Simulation summary

Compound & Space group & System & Method & Remark & Result & observed \\
\hline
Mg2GeO2Se2 & Cm & - & HSE06@PBE & - & computed smallest direct gap 1.682 eV & - \\
TiSnS4 & I-4 & - & LDA & - & lattice constant a 5.275 Å; lattice constant c 10.19 Å; density 3.455 g/cm³; mean distance to the nearest neighbour 2.272 Å; shortest distance from S to its first shell of neighbours 2.246 Å; longest distance from S to its first shell of neighbours 2.403 Å & - \\
TaAs & I41md & -0.5% biaxial strain in the (001) plane & MS2 & - & computed band gap 0.00 eV & - \\
TaAl & P4/mmm & - & PET-MAD-S 1.6 (machine-learned potential) & - & volume 16.5 Å³ per atom & - \\
LiPbAlAs2 & Pmmm & - & PBEsol & - & volume 25.7 Å³ per atom & - \\
vaesite (NiS2) & - & - & LDA & - & density of states within about 0.4 eV of the Fermi level 0.692 states/eV per atom & - \\
TiGeO4 & Cmmm & +1.6% biaxial (001) strain at constant perpendicular cell length & B3LYP & - & computed band gap 3.05 eV & - \\
P2Pb2O7 & Fd-3m & - & r2SCAN & - & volume 11.2 Å³ per atom & P2Pb2O7 (P-1): volume 13.86 Å³/atom (diffraction) \\
SnMgO2 & - & sheet, with the lattice vectors of SnCdO2 & PBE & doubtful & electron affinity 1.98 eV & - \\
MnPd2 & Pnma & - & PBEsol & - & longest distance from Mn to its first shell of neighbours 2.841 Å & - \\
ordered Hf0.75Ti0.25O2 & P4/mmm & - & r2SCAN & - & volume 10.4 Å³ per atom & - \\
MgZn2O3 & Cc & -3% uniaxial strain along [001] & optB88-vdW & - & hole mass (harmonic mean over directions) 0.785 m_e & - \\
hcp Sn & P63/mmc & - & r2SCAN+D3(BJ) & - & density of states at the Fermi level 0.480 states/eV per atom; mean Fermi velocity 13.56 10⁵ m/s; energy relative to the diamond structure 209.7 meV/atom & - \\
Fe3Pt2Pd3Ni4 & P2/m & - & PW91 & - & density of states within about 0.4 eV of the Fermi level 0.976 states/eV per atom; spin polarisation near the Fermi level -53.56 %; largest spin moment on one atom 3.039 μB & - \\
MoS2 & - & sheet, uniaxially strained in-plane by +0.8%, normal to a shortest lattice vector & PBE & - & electron affinity 4.35 eV & - \\
BaSr2Zr3O9 & P4/mmm & - & HSE06 & - & computed band gap 4.77 eV & - \\
ZrSiC2 & P3m1 & - & r2SCAN & - & computed band gap 1.39 eV & - \\
ScGaAlN3 & I4mm & - & PET-MAD-S 1.6+D3(BJ) (machine-learned potential) & - & elastic constant C44 197.9 GPa & - \\
ZnNTe3 & C2/m & - & LDA & - & density of states within about 0.2 eV of the Fermi level 0.479 states/eV per atom & - \\
h-MgO & P63/mmc & - & PBE & - & formation energy -2.65 eV per atom & MgO (Fm-3m): formation enthalpy -601.7 kJ/mol, or -3.1181 eV/atom (298 K, coarse-crystalline) \\
ordered TiSe0.5S0.5 & Pmm2 & - & LDA & - & longest distance from S to its first shell of neighbours 2.463 Å & - \\
K2CuBiBr6 & Fm-3m & at a pressure of 4 GPa & RPBE & - & mean electron effective mass 0.29 electron masses & - \\
GeBi2Te4 & - & sheet, uniaxially strained in-plane by -0.8%, normal to a shortest lattice vector & PBE & - & energy relative to the unstrained cell 0.439 meV/atom; uniaxial stress, positive in tension -0.622 N/m & - \\
ordered Cd0.5Zn0.5Se0.5Te0.5 & Pmm2 & (001)-plane biaxial strain: +2% & Stillinger-Weber (force field) & - & energy relative to the unstrained cell 5.082 meV/atom; mean in-plane stress, positive in tension 1.428 GPa & - \\
BiSbS3 & Immm & at 4 GPa & r2SCAN+D3(BJ) & - & volume 22.7 Å³ per atom & - \\
SnO2 & C2 & +2% biaxial strain in the (001) plane & PBE0@PBE & - & computed band gap 4.68 eV & unstrained SnO2 (P42/mnm): band gap 3.64 eV \\
MgBe2As2 & P-3m1 & - & PBEsol & - & computed band gap 0.33 eV & - \\
ordered In0.5Ga0.5S0.5Se0.5 & P-6m2 & - & r2SCAN+D3(BJ) & doubtful: it includes the strain energy of another functional's geometry & formation energy -0.71 eV per atom & - \\
ordered Sn0.5Ge0.5S0.5Te0.5 & Cm & -3% uniaxial deformation along [010], cell otherwise fixed & PBE0@PBE & - & computed smallest direct gap 1.244 eV & - \\
C2Si & Imm2 & - & PBEsol & - & formation energy 0.19 eV per atom & - \\
CoIn2TiN4 & P-6m2 & - & PET-OMat-S (machine-learned potential) & without LO-TO splitting & highest zone-center phonon frequency 548 cm⁻¹ & - \\
ordered Sn0.25Si0.75O2 & C2 & - & RPBE & - & mean electron effective mass 0.81 electron masses & - \\